DFT results

[rMS-RPBEl] Sc2FeVO6 (space group R3): total magnetic moment per atom = 0.6 μ_B/atom
[HSE06+D3] P (space group R-3m), +1.2% uniaxial strain along [0001]: lattice parameter a = 8.403 angstrom, cell length c = 11.30 angstrom, mass per unit volume = 1.786 g/cm^3, average nearest-neighbour interatomic distance = 2.177 angstrom, shortest P–X distance (X in the first shell) = 2.177 angstrom, longest P bond length in the first coordination shell = 2.178 angstrom [lab value: unstrained P (white (cubic), I-43m): density = 1.82 g/cm³]
[HSE06 hybrid DFT] BiSbO4 (space group Cmmm): lowest photon energy hν with α ≥ 10 μm⁻¹ = 3.239 eV, reflectance at 589 nm = 16.75 %, real refractive index (589 nm) = 2.386, imaginary refractive index (589 nm) = 0.000, real refractive index (193 nm) = 2.252, imaginary refractive index (193 nm) = 0.757
[rSCAN] ordered Si₀.₅Sn₀.₅ (space group #186): theoretical smallest valence-to-conduction band gap at the same k-point = 0.428 eV
[GGA-PBEsol] K2Sb2SSe3 (space group P1): formation energy = -0.7 eV/atom
[PET-OMAD-S (machine-learned potential)] SrPtSbAs (space group #8): formation energy = -0.8 eV/atom
[HSE06 hybrid DFT] Ni₂SiO₄ (space group #227), external pressure of 20 GPa: hole effective mass (harmonic mean over directions) = 1.135 m_0, maximum spin magnetic moment on a single atom = 1.692 Bohr magnetons [lab value: Ni2SiO4 (Pnma) at ambient pressure: ordered moment = 2.08 μB (for Ni, 2 K, neutron powder diffraction)]
[PET-OMAD-S (machine-learned potential)] NbPt₅Pd₂ (space group #139): V/N = 15 A^3/atom
[GGA-PBEsol] BaBiS₃ (space group #2): mass per unit volume = 5.400 g/cm^3, average nearest-neighbour interatomic distance = 2.731 angstrom, lattice parameter a = 6.315 angstrom, cell length b = 7.508 angstrom, cell length c = 7.521 angstrom, average nearest-neighbor distance at the 2-coordinate S site = 2.694 angstrom
[WC] Fe₄Ir (space group #87): V/N = 12 A^3/atom
[r2SCAN+SOC] L12 VPd₃, uniaxial strain ∥ [001]: +1.5% (remark: doubtful: the cells may be in different spin or electronic states, so their differences needn't come from the stated change): total magnetic moment per atom = 0.4 μ_B/atom
[r2SCAN meta-GGA] AgTlSiSe₄ (space group #82): effective mass of electrons = 0.17 m_0